First-principles data

Al2SbAs (space group P4/mmm, no. 123), [110] axis strained by +2.4%, remaining dimensions unchanged by HSE06 (remark: doubtful) => strain energy 5.870 meV per atom
In2C3N6 (space group C2/m), +3% uniaxial strain along [100] by PBEsol (remark: without LO-TO splitting) => ω_max(Γ) 2089 1/cm
α-cristobalite SiO2 (space group P41212) by PET-OMAD-S (machine-learned potential) => polycrystalline shear modulus in the Voigt-Reuss-Hill approximation 37.50 GPa, E_VRH 54.48 GPa, second-order elastic constant C11 49.05 GPa, second-order elastic constant C12 2.77 GPa, second-order elastic constant C13 -8.82 GPa, second-order elastic constant C33 39.87 GPa [experiment: shear modulus 39.1 GPa (α-cristobalite, 298 K, Voigt-Reuss-Hill average), Young's modulus 65 GPa (low cristobalite, 296 K), C11 59.4 GPa (Brillouin scattering), C12 3.8 GPa (single crystal, Brillouin scattering), C13 -4.4 GPa (Brillouin scattering), C33 42.4 GPa (Brillouin scattering)]
InAgMg2Se4 (space group I-42m, no. 121), (100)-plane biaxial strain: -1.5% by PET-OMat-S (machine-learned potential) => mean atomic volume 27.6 Å³ per atom
TlMgAsCl6 (space group P312, no. 149) by LDA => electron effective mass 1.40 m_0
TiPt4Al (space group Cmmm), on the lattice of TiCu4Al by PBEsol (remark: without LO-TO splitting) => ω_max(Γ) 391 1/cm
LiHfSc2 (space group P4/mmm, no. 123) by HSE06 (remark: without LO-TO splitting) => ω_max(Γ) 319 1/cm
BiK2LiCl6 (space group R3, no. 146) by HISS => calculated direct band gap 5.381 eV